We ran PET-MAD-S 1.6 (machine-learned potential) on Si (Ia-3, cubic) (-0.5% (111) biaxial strain) and found that its cell volume per atom is 18 A^3/atom. Measurements on unstrained Si (Ia-3) find a volume of 18.26 Å³/atom (diffraction).

We ran PET-MAD-S 1.6 (machine-learned potential) on VSi (P213, cubic) and found that its heat of formation is -0.5 eV/atom.

We ran MACE-MPA-0 (machine-learned potential) on SrSe4 (Cmmm) and found that its cell volume per atom is 31 A^3/atom.

We ran DD-r2SCANH on Mg2ZnCd3S2Se4 (P1) and found that its calculated electronic band gap is 3.2 eV.

When Ba3Al2MoO9 (P-3m1) is calculated with B3LYP+SOC (remark: without LO-TO splitting), the highest-frequency Γ mode without LO–TO splitting is 741 1/cm.

We ran r2SCAN on Al3GaPSb3 (Pm, monoclinic) (at the lattice parameters of GaAl3PAs3) and found that its calculated direct band gap is 0.608 eV.

When In2ScLaO6 (R-3, rhombohedral) (uniaxially strained by +1.6% along [11-20]) is calculated with PBEsol0, the calculated electronic band gap is 5.0 eV.

When SnMg2SiN4 (I-4, tetragonal) is calculated with r2SCAN, the static k value is 9.

We ran HSE06 on Sr2NF (R-3m) (on the lattice of Ba2NF) and found that its calculated electronic band gap is 2.0 eV.

When Sc6SiGeC2 (Fm-3m, cubic) (+0.8% (001) biaxial strain) is calculated with PBEsol, the density of states N(E) averaged over approximately E_F ± 0.2 eV is 0.466 states/eV per atom, the strain-induced change in total energy is 1.967 meV atom⁻¹ and the direction-averaged in-plane stress σ_ip (positive for tension) is 2.267 GPa.

When GaTa2C (R-3m, rhombohedral) is calculated with LDA, the heat of formation is -0.5 eV/atom.

We ran LDA on SrI2 (R-3m, rhombohedral) (remark: without LO-TO splitting) and found that its highest-frequency Γ mode without LO–TO splitting is 138 1/cm.